## barium neodymium copper oxide (BaNd2CuO5) in No. 127
r2SCAN+U results
remark: 4f moments left out
net magnetic moment μ: 0.11 μB/atom

## TmNi2B2C in No. 139
revPBE+D3 results
remark: 4f moments left out
net magnetic moment μ: 0.00 μB/atom

## rock salt VN
DFT-LDA results
net magnetic moment μ: 0.00 μB/atom

## CeCu2Si2 in I4/mmm
HSEsol results
net magnetic moment μ: 0.20 μB/atom

## hexagonal Ce3Al
HSE06+D3 results
net magnetic moment μ: 1.03 μB/atom

## Co3Al2Si3O12 garnet
r2SCAN+rVV10 results
remark: in its own antiferromagnetic order
net magnetic moment μ: 0.00 μB/atom

## rock-salt EuTe in Fm-3m
r2SCAN0 results
remark: in its own antiferromagnetic order
net magnetic moment μ: 0.00 μB/atom

## tetragonal KCuF3 in No. 140
GGA-PBE results
remark: in its own antiferromagnetic order
net magnetic moment μ: 0.00 μB/atom

## ruthenium vanadium silicide (Ru2VSi) in No. 225
PBE0 results
remark: in its own antiferromagnetic order
net magnetic moment μ: 0.00 μB/atom

## beta-FeB
revPBE+D3 results
net magnetic moment μ: 0.57 μB/atom
observed: saturation moment per atom 0.56 μB (FeB type, bulk magnetic measurements)

## barium thulium copper oxide (BaTm2CuO5) in No. 62
GGA-PBEsol results
remark: in its own antiferromagnetic order; 4f moments left out
net magnetic moment μ: 0.00 μB/atom

## MnP-type IrSi in No. 62
r2SCAN+D3 results
net magnetic moment μ: 0.00 μB/atom

## Co2Si in Pnma
rVV10 results
net magnetic moment μ: 0.20 μB/atom

## pyrite-type NiSe2 in Pa-3
DFT-LDA results
net magnetic moment μ: 0.00 μB/atom

## Heusler Ni2TiGa in No. 225
HSE results
net magnetic moment μ: 0.17 μB/atom

## B19 TiPt in Pmma
PBE+D3 results
net magnetic moment μ: 0.00 μB/atom

## yttrium manganese oxide (YMnO3) in No. 185
BEEF-vdW results
net magnetic moment μ: 0.27 μB/atom
observed: YMnO3 (hexagonal, P63cm): saturation moment per atom 0.04 μB (in a saturating field, average per Mn over oxygen-deficient strained film on Al2O3 with coexisting ferromagnetic and antiferromagnetic regions, SQUID magnetometry)

## chromium chloride (CrCl2) in No. 58
AM05 results
remark: in its own antiferromagnetic order
net magnetic moment μ: 0.00 μB/atom

## barium europium zinc oxide (BaEu2ZnO5) in No. 62
r2SCAN0 results
remark: in its own antiferromagnetic order
net magnetic moment μ: 0.00 μB/atom

## vanadium germanide (V5Ge3) in No. 140
r2SCAN+D4 results
remark: in its own antiferromagnetic order
net magnetic moment μ: 0.00 μB/atom

## V2CAs MAX phase
vdW-DF-cx results
net magnetic moment μ: 0.00 μB/atom

## rock salt EuS
rev-vdW-DF2 results
net magnetic moment μ: 3.47 μB/atom
observed: saturation moment per atom 3.44 μB (NaCl type, 0 K)

## spinel Yb2CdS4
vdW-DF3-opt2 results
remark: in its own antiferromagnetic order
net magnetic moment μ: 0.00 μB/atom

## cerium silicide (CeSi) in No. 62
RPBE results
net magnetic moment μ: 0.49 μB/atom
observed: saturation moment per atom 0.875 μB (orthorhombic FeB-type, single crystal)